First-principles data

With r2SCAN, we obtain for V₃IrPt₂ (C2/m) (remark: without LO-TO splitting) an ω_max(Γ) of 258 cm-1.

With rVV10, we obtain for TaSe₂ (R3̄m) (remark: without LO-TO splitting) an ω_max(Γ) of 251 cm-1.

Calculations on CdZn₂STe₂ (C222) with PET-OMAD-S (machine-learned potential) (remark: without LO-TO splitting) yield an ω_max(Γ) of 245 cm-1.

Calculations on Zr₃NbGa₂N₂ (P3m1) (in the Ti₃NbGa₂N₂ lattice) with r2SCAN (remark: without LO-TO splitting) yield an ω_max(Γ) of 651 cm-1.

Calculations on RaP₂O₆ (P3̄1m) (in the RaAs₂O₆ lattice) with r2SCAN+D3(BJ) (remark: without LO-TO splitting) yield an ω_max(Γ) of 817 cm-1.

Calculations on epsilon-Au₃In (-2% strain applied along the [001] axis) with r2SCAN (remark: without LO-TO splitting) yield an ω_max(Γ) of 152 cm-1.

Calculations on ordered KLiS₀.₅Se₀.₅ (P4mm) with PET-OMat-S (machine-learned potential) (remark: without LO-TO splitting) yield an ω_max(Γ) of 373 cm-1.

Calculations on Ca2AuGa3 (Cm) (-2.4% uniaxial strain along [001]) with PBEsol (remark: without LO-TO splitting) yield an ω_max(Γ) of 224 cm-1.

With r2SCAN, we obtain for ordered Hf₀.₅Zr₀.₅O₂ (Cmmm) (remark: without LO-TO splitting) an ω_max(Γ) of 796 cm-1.

With LDA, we obtain for Cu3Au-type TaIr₃ (under an applied pressure of 6 GPa) (remark: without LO-TO splitting) an ω_max(Γ) of 188 cm-1.

With PBEsol, we obtain for In₂AlAsSb₂ (P3m1) (under biaxial strain of +1% in the (0001) plane) (remark: without LO-TO splitting) an ω_max(Γ) of 334 cm-1.

Calculations on BeHgS₂ (Pmn2₁) with PBEsol (remark: without LO-TO splitting) yield an ω_max(Γ) of 562 cm-1.

Calculations on ordered Cd₀.₂Hg₀.₈Se₀.₂Te₀.₈ (R3m) (under biaxial strain of +4.5% in the (112̄0) plane) with Stillinger-Weber (force field) (remark: without LO-TO splitting) yield an ω_max(Γ) of 210 cm-1.

Experiment gives unstrained PbO2 (P42/mnm) a highest zone-centre phonon of 653 cm⁻¹ (Raman). Calculations on plattnerite (PbO₂) (under biaxial strain of -2.4% in the (100) plane) with r2SCAN (remark: without LO-TO splitting) yield an ω_max(Γ) of 645 cm-1.

Calculations on Cr₂Pd (P4/nmm) (under an applied pressure of 2 GPa) with PBEsol (remark: without LO-TO splitting) yield an ω_max(Γ) of 331 cm-1.

With HSE06, we obtain for LiBa₄CuC₂O₁₀ (I4̄2m) (+1.5% strain applied along the [100] axis) (remark: without LO-TO splitting) an ω_max(Γ) of 1497 cm-1.